In the lab, MgZnO2 (alloy, P63mc) shows a band gap of 4.5 eV (film). When MgZnO2 (magnesium zinc oxide) (P-6m2, #187) ((0001) plane strained biaxially by -3%) is calculated with GGA-PBEsol, the computed smallest direct gap is 1.964 eV. When CaBe2P2 (P-3m1) (on the lattice of CaBe2As2) is calculated with WC, the computed smallest direct gap is 1.566 eV. We ran MACE-MPA-0 (machine-learned potential) on TaNbC2 (tantalum niobium carbide) (P4/mmm, #123) (superlattice period 1 + 1) and found that its volume is 11.3 Å³ per atom. We ran r²SCAN on Ti (P6/mmm) and found that its density of states within about 0.2 eV of the Fermi level is 0.788 states/eV per atom and its mean Fermi velocity is 2.210 10⁵ m/s. Experiment gives unstrained Na2Te (Fm-3m) a volume of 32.60 Å³/atom (diffraction). We ran GGA-PBE on Na2Te (sodium telluride) (Fm-3m, #225) ((001) plane strained biaxially by -1.6%) and found that its volume is 32.3 Å³ per atom. We ran GGA-PBEsol on In2GaN3 (Immm) and found that its lowest optical phonon at the zone centre (negative if imaginary) is -148.2 cm⁻¹. When rock-salt LiF (uniaxial strain ε = +2% along [001]) is calculated with PET-MAD-S 1.6 (machine-learned potential), the energy relative to the unstrained cell is 0.979 meV/atom and the uniaxial stress, positive in tension is 1.856 GPa. When Al3N2As (P3m1, #156) is calculated with GGA-PBE, the volume is 14.1 Å³ per atom.